When IrNbTa2 (Ama2) is calculated with HSE06 hybrid DFT, the calculated band-gap energy is 0.00 eV.

When B2LuRhRu2 (Cmmm) is calculated with PET-OMat-S (machine-learned potential) (remark: without LO-TO splitting), the top zone-centre optical mode is 625 1/cm.

We ran PET-OMat-S (machine-learned potential) on silica (P21) (under 16 GPa pressure) and found that its V/N is 11.1 A^3/atom. Experimentally, SiO2 (P3221) at ambient pressure has a volume of 12.56 Å³/atom (diffraction).

We ran HSE06 hybrid DFT on FH4K5 (Immm) and found that its calculated band-gap energy is 4.71 eV.